First-principles data

[PET-OMat-S (machine-learned potential)] Cd3Sc3P3SeS2 [Cm]: mean atomic volume = 26.6 Å³ per atom
[r2SCAN] Ni2CuAl5 [Pm]: mean atomic volume = 13.2 Å³ per atom
[r2SCAN+D3(BJ)] In4AlSb5 [Imm2]: mean atomic volume = 33.4 Å³ per atom
[PBEsol] NbCuNi6 [Cmmm]: mean atomic volume = 11.3 Å³ per atom
[PBEsol] Cd2SnSiAs4 [I-4]: mean atomic volume = 25.7 Å³ per atom
[HSE06] VInSbF6 [P3] (remark: doubtful: it relaxed to a cell whose proportions differ from the given one's by over 8%): mean atomic volume = 20.4 Å³ per atom
[PBEsol] Zn3PdAg [C2/c], 2.5 GPa: mean atomic volume = 14.1 Å³ per atom
[PET-MAD-S 1.6 (machine-learned potential)] ZrAu2Al [Fm-3m]: mean atomic volume = 18.2 Å³ per atom
[r2SCAN+rVV10] Y3AlN [Pm-3m], biaxial ε∥ = -1.6%, (111) plane: mean atomic volume = 21.0 Å³ per atom
[LDA] Ca2GeTe3 [P-3m1]: mean atomic volume = 28.5 Å³ per atom
[MACE-MPA-0 (machine-learned potential)] SbSO [I4/mmm]: mean atomic volume = 17.6 Å³ per atom
[MS0] Hg2Zn2S3Te [P3m1]: mean atomic volume = 24.7 Å³ per atom
[HSE06] Fr2BaSrF6 [Fm-3m]: mean atomic volume = 24.3 Å³ per atom
[r2SCAN+rVV10] Ti5Cu3 [P4/mmm]: mean atomic volume = 14.8 Å³ per atom
[HSE12s+SOC] BeZnCd4Se6 [Cm]: mean atomic volume = 25.5 Å³ per atom
[HISS+SOC] LaZn3Si [I4mm]: mean atomic volume = 18.9 Å³ per atom
[HSE06] Ti2V2W3 [R-3m]: mean atomic volume = 15.2 Å³ per atom
[PBEsol] Nb5VC6 [P-3m1]: mean atomic volume = 10.6 Å³ per atom
[r2SCAN] ZrSi2CGe2 [Imm2]: mean atomic volume = 18.7 Å³ per atom
[r2SCAN+SOC] ScZrCu6 [P4/mmm]: mean atomic volume = 14.6 Å³ per atom
[MACE-MPA-0+D3(BJ) (machine-learned potential)] gallium monoselenide [C2/m] (remark: doubtful: it relaxed to a cell whose proportions differ from the given one's by over 8%): mean atomic volume = 26.2 Å³ per atom [measured: GaSe (P63/mmc): volume 24.24 Å³/atom (diffraction)]
[PBEsol] Al3B3P4As2 [P3m1]: mean atomic volume = 16.6 Å³ per atom
[PET-OMat-S (machine-learned potential)] Ca4Si2Se7S [Pm]: mean atomic volume = 26.1 Å³ per atom
[r2SCAN] ordered Al1.5Ga0.5O3 [Pc]: mean atomic volume = 8.6 Å³ per atom
[HSE06] Hf2C [P-31m]: mean atomic volume = 16.2 Å³ per atom
[SevenNet-l3i5 (machine-learned potential)] KAg2PTe4 [I-42m]: mean atomic volume = 32.8 Å³ per atom
[r2SCAN] AgIn3As2S2 [P-4m2]: mean atomic volume = 26.5 Å³ per atom
[HISS] TaHfCN [R3m]: mean atomic volume = 11.3 Å³ per atom
[PBEsol] MnPtAg [I4mm]: mean atomic volume = 15.2 Å³ per atom
[HSE06+D3] CAsO3 [R-3m]: mean atomic volume = 11.5 Å³ per atom
[MACE-MPA-0+D3(BJ) (machine-learned potential)] Tl2Ga2S3Te [P3m1], at 1.5 GPa: mean atomic volume = 25.9 Å³ per atom
[r2SCAN] Zr3CoAu5Al3 [Imm2]: mean atomic volume = 17.3 Å³ per atom